Simulation summary

Al1 N1, (11-20) slab, film thickness 6.3 Å | HSE06@PBE | electron affinity: 2.73 eV; vs experiment: Al1 N1 (P63mc): electron affinity 1.9 eV
As1 Ga3 P1 Sb1 (P3m1, no. 156) | LDA (remark: without LO-TO splitting) | top optical phonon: 350 cm-1
Nb2 S1 Sn1 (Imm2, no. 44) | PBE | density of states within about 0.2 eV of the Fermi level: 0.473 states/eV per atom | mean Fermi velocity: 3.237 10⁵ m/s
Pb4 S2 Se1 Te1 (R3m, no. 160), (11-20) slab, film thickness 8.8 Å | r²SCAN0 | calculated smallest direct gap: 2.727 eV
Li2 Mn1 Ni1 O4 (I-4m2, no. 119), Ni(Mn) (q = 0) defect, 32-atom supercell, referenced to the pure elements | PBEsol (remark: doubtful: it includes the strain energy of another functional's geometry) | defect formation energy: 2.59 eV
monoclinic ZrO2 (P21/c), (001) surface, 5.3 Å film | rSCAN | ionization energy: 7.43 eV
Al2 As2 O7 Rb2 (Imm2, no. 44), N(O) defect (3-fold site), doped with 7.14% nitrogen | HSE06@PBE (remark: doubtful) | calculated widest gap near the Fermi level: 2.592 eV
YZrCl2 (R3m) | LDA | volume: 23.2 Å³/atom
B2 NiAl (Pm-3m), (110) surface, 8.1 Å film | PBE | work function: 4.67 eV; vs experiment: work function 4.8 eV (single crystal, (110) face)
Ge1 Sn1 (C2/m, no. 12), (100) slab, film thickness 5.4 Å | PBE (remark: doubtful) | density of states within about 0.2 eV of the Fermi level: 0.436 states/eV per atom
orthorhombic MnCoSi (Pnma) | LDA | density of states within about 0.4 eV of the Fermi level: 0.769 states/eV per atom | spin polarisation near the Fermi level: -18.91 % | largest spin moment on one atom: 2.812 μB; vs experiment: ordered moment 3 μB (TiNiSi type, for Mn, approximate)
Al3P2As, (100) film, about 8 Å thick ({110} on the underlying cubic axes), with Sb for the outermost As | PBEsol | mean distance to the nearest neighbour: 2.363 Å | height between the outermost atoms: 7.101 Å | distance from a replaced site to the nearest atom of the rest of the film: 2.621 Å
CaF2 (Fm-3m), (111) surface, 12.5 Å film | PBEsol | ionization energy: 8.10 eV; vs experiment: CaF2 (Fm-3m): ionisation energy 11.96 eV (printed as work function, Fermi energy plus half the gap)
Au2 Cu1 (P-3m1, no. 164), In(Au) defect, 1-in-18 replacement | MACE-MPA-0 (machine-learned potential) | substitution energy: -0.27 eV
Au1 Ge1 K3 Si3 (Pmn21, no. 31) | WC (remark: doubtful: it includes the strain energy of another functional's geometry) | energy of formation: -0.18 eV/atom
Mo1 Re1 S6 W1 (Cm, no. 8), ultrathin sheet, 1 monolayer | r²SCAN+D3(BJ) | cleavage energy: 0.46 J/m2
Cu2 La1 (P6/mmm, no. 191) | PBE | density of states within about 0.2 eV of the Fermi level: 0.611 states/eV per atom | mean Fermi velocity: 5.404 10⁵ m/s
In1 N2 Sc1 (R-3m, no. 166), (11-20) slab, film thickness 8.1 Å | PET-OMat-S (machine-learned potential) | surface energy: 1.96 J/m2
S1 Se1 Sn2 Te2 (P3m1, no. 156) | PBE+D3(BJ) | energy of formation: -0.24 eV/atom
gray antimony (Sb), C(i) (q = 0) defect, supercell of 32 atoms | PBEsol | largest shift of a host atom: 0.905 Å
Co7 Ge6 Hf4 (Im-3m, no. 229) | rSCAN | density of states within about 0.4 eV of the Fermi level: 0.421 states/eV per atom
Cd5 Hg2 Se8 Zn1 (P1, no. 1), V(Se) (q = 0) defect (site 2 of 8), supercell of 32 atoms | HSE06 | calculated widest gap near the Fermi level: 1.797 eV | calculated gap between filled and empty levels: 1.797 eV
Mo1 Te8 W3 (Pm, no. 6) | PBE+D3(BJ) | density of states within about 0.4 eV of the Fermi level: 0.316 states/eV per atom
ZrNbO4 (P-4m2), neutral O vacancy (next to 2 Zr), 24-atom cell | PBE | largest shift of a host atom: 0.180 Å
O6 Pb2 Ti1 Zr1 (P4mm, no. 99) | MACE-MPA-0 (machine-learned potential) | volume: 14.7 Å³/atom
NbWS4 (Pm), sheet, 1 layer | PBE+D3(BJ) | mean distance to the nearest neighbour: 2.423 Å | height between the outermost atoms: 3.159 Å | lattice constant a: 3.244 Å | lattice constant b: 5.631 Å
N3 Sc2 Y1 (Cmcm, no. 63), O(N) defect (next to 5 Sc and 1 Y), 1-in-12 replacement | PBE (remark: doubtful) | substitution energy: -3.15 eV
bcc Ta, Mn(Ta) defect, 1-in-32 replacement | PBE (remark: doubtful) | substitution energy: 0.00 eV
Co1 Si1 Ti1 (Pnma, no. 62), (100) slab, film thickness 9.2 Å | PBE | mean distance to the nearest neighbour: 2.341 Å | distance between the film's outermost nuclei: 8.835 Å | shortest distance between two atoms: 2.194 Å
SnGeO4 (Cmmm), (010) surface, 10.0 Å film | HSE06@PBE | electron affinity: 6.32 eV
Ge1 N4 O2 Si2 Ti1 (P1, no. 1) | PBE | mean electronic relative permittivity: 4.249 | long-wavelength refractive index (mean over directions): 2.061
Ge3Si3N8 (C2), Ga substituting for Si (site 2 of 2), 1 in 6 | HSE06 | calculated widest gap near the Fermi level: 3.538 eV | calculated gap between filled and empty levels: 0.000 eV | net spin moment of the cell: 1 μB | largest spin moment on one atom: 0.084 μB